DFT results

ilmenite-type manganese metastannate, Cr at the Sn position, site fraction 1/8
functional: r2SCAN+rVV10
substitution energy E_sub: -0.94 eV

3R-WS2 in R3m, sheet, 1 layer
functional: LDA
calculated band gap: 1.96 eV
measured: WS2 (R3m): optical gap 2.02 eV (film, 1 layer, photoluminescence band centre)

cadmium monoxide (CdO), thin (001)-oriented layer, about 7 Å thick, with magnesium in place of the outermost cadmium
functional: PBEsol
ionisation energy: 4.80 eV

Fe3CoPdNi in Cm
functional: PBEsol
electronic DOS in a window of about ±0.2 eV centered on the Fermi energy: 0.836 states/eV per atom
spin polarization near E_F: -56.60 %
maximum atom-resolved spin moment: 2.688 Bohr magnetons

AgCu2Al in Cmmm, Co at the Cu position, site fraction 1/16
functional: PBE
electronic DOS in a window of about ±0.4 eV centered on the Fermi energy: 0.342 states/eV per atom
spin polarization near E_F: -11.25 %
net spin magnetic moment per cell: 0.785 Bohr magnetons
maximum atom-resolved spin moment: 0.816 Bohr magnetons

(001)-oriented Hf2S3O surface in P21, d_slab = 19.7 Å
functional: HSE06@PBE
calculated band gap: 2.41 eV

CoAl6 in I4/mmm
functional: PBEsol
unit cell dimension a: 2.782 angstrom
c-axis lattice parameter: 26.74 angstrom
mass density: 3.545 g/cm³
mean distance to the closest neighbouring atom: 2.640 angstrom
shortest interatomic distance: 2.452 angstrom

TaSiC2 in P-4m2, B substituting for C, 1 in 16
functional: PBEsol
electronic DOS in a window of about ±0.4 eV centered on the Fermi energy: 0.466 states/eV per atom

Ge2SSe, neutral Se vacancy in a sheet, supercell size: 32 atoms
functional: LDA
calculated largest spacing between adjacent energy levels near the Fermi level: 0.812 eV
calculated energy gap between occupied and unoccupied states: 0.812 eV

YCuAsP in P4/nmm, Zr at the Y position, site fraction 1/8
functional: r2SCAN
substitution energy E_sub: 0.75 eV

Al2SeS in Pmn21, neutral Se-on-S antisite, 32-site supercell, all Δμ = 0 relative to the elemental phases
functional: PBE
formation enthalpy: 0.42 eV

(11-20)-oriented SrTiNi2Sb2 surface in R3m, d_slab = 8.6 Å
functional: PBE
surface formation energy: 1.03 J m⁻²

Al2B3P5 in Cm, (010) surface, 6.8 Å film
functional: LDA
ionisation energy: 5.65 eV

Cd6ZnS7 in R3, neutral S vacancy (site 1 of 3), 28-site supercell, all Δμ = 0 relative to the elemental phases
functional: PBE+D3
remark: doubtful: it includes the strain energy of another functional's geometry
formation enthalpy: 2.45 eV

Na3LiBrCl3 in R3m
functional: PBE
volume: 29.1 Å³/atom

Si3Ge3N8 in Pm
functional: HSE06@PBE
calculated largest spacing between adjacent energy levels near the Fermi level: 4.551 eV
calculated energy gap between occupied and unoccupied states: 4.551 eV

(110)-oriented CsCl-type MgAu surface, d_slab = 18.7 Å
functional: PBE
calculated band gap: 0.00 eV

rock-salt hafnium(III) nitride, neutral N vacancy, 32-site supercell, μ_Hf at the Hf-rich limit
functional: rVV10
remark: doubtful: it includes the strain energy of another functional's geometry
formation enthalpy: -0.36 eV

3C-carborundum in F-43m, Ga at the Si position, site fraction 1/16
functional: PBE
remark: doubtful
⟨d_NN⟩ (dopant site, 4-fold coordination): 2.037 angstrom

(11-20)-oriented CoCuAl3 surface in P3m1, d_slab = 4.0 Å
functional: optB86b-vdW
electronic DOS in a window of about ±0.2 eV centered on the Fermi energy: 0.791 states/eV per atom

Ag6InSn in P4/mmm
functional: RPBE
remark: doubtful
electronic DOS in a window of about ±0.4 eV centered on the Fermi energy: 0.276 states/eV per atom

NbMoSe3Te in P3m1, neutral Se vacancy (site 2 of 3), supercell size: 24 atoms
functional: r2SCAN+rVV10
electronic DOS in a window of about ±0.4 eV centered on the Fermi energy: 0.261 states/eV per atom

(110)-oriented Ni2AuBi surface in Fm-3m, d_slab = 6.7 Å
functional: PBEsol
remark: doubtful
electronic DOS in a window of about ±0.2 eV centered on the Fermi energy: 0.631 states/eV per atom

W3MoSSe7 in P3m1, Bi at the W position (site 3 of 3), site fraction 1/9
functional: PET-OMat-S (machine-learned potential)
remark: doubtful: it includes the strain energy of another functional's geometry
substitution energy E_sub: 4.40 eV

cubic perovskite barium zirconium oxide, As at the O position, As doping level: 4.17%
functional: BLYP
net spin magnetic moment per cell: 1.001 Bohr magnetons
maximum atom-resolved spin moment: 0.332 Bohr magnetons

ZrSnS2Te2 in P3m1, La at the Zr position, site fraction 1/4
functional: PBE+D3(BJ)
unit cell dimension a: 3.929 angstrom
c-axis lattice parameter: 11.81 angstrom
⟨d_NN⟩ (dopant site, 3-fold coordination): 2.726 angstrom
change in average atomic volume: 0.677 %

(11-20)-oriented Hg2Zn2S3Se surface in P3m1, d_slab = 4.1 Å
functional: PBE
electron affinity: 3.98 eV

SnGeO2 in P4mm
functional: rVV10
mass density: 5.517 g/cm³
mean distance to the closest neighbouring atom: 2.161 angstrom
average distance from Sn to its 4 nearest neighbors: 2.245 angstrom
average distance from Ge to its 4 nearest neighbors: 2.133 angstrom

GaAlO3 in R-3, (0001) surface, 8.8 Å film
functional: PBE0@PBE
ionisation energy: 8.35 eV

TiSe in Pnma, (001) surface, 6.2 Å film
functional: PBEsol
work function Φ: 4.00 eV

SiGe in P-6m2, N at the Ge position, +0.8% biaxial strain in the (0001) plane, 1/18 doping
functional: PBE
remark: doubtful
net spin magnetic moment per cell: 0.408 Bohr magnetons
maximum atom-resolved spin moment: 0.097 Bohr magnetons

Ti3Cr2N5 in C2/m
functional: PBEsol
magnetic moment per atom: 0.38 μB/atom